DFT results

- W4MnSi in P4/mcc: DFT (PBE) unit-cell parameter a 5.995 Å, c lattice constant 4.906 Å
- Cu2WS4 in P-42m, +3% biaxial strain in the (001) plane: PBE+D3(BJ) unit-cell parameter a 5.541 Å, c lattice constant 4.977 Å, density 4.773 g/cc, average nearest-neighbor distance 2.271 Å, shortest W–X distance (X in the first shell) 2.246 Å, d_max from W to its first coordination shell 2.246 Å [experimental value: unstrained Cu2WS4 (P-42m): a = 5.424, c = 5.234 Å (powder, X-ray diffraction)]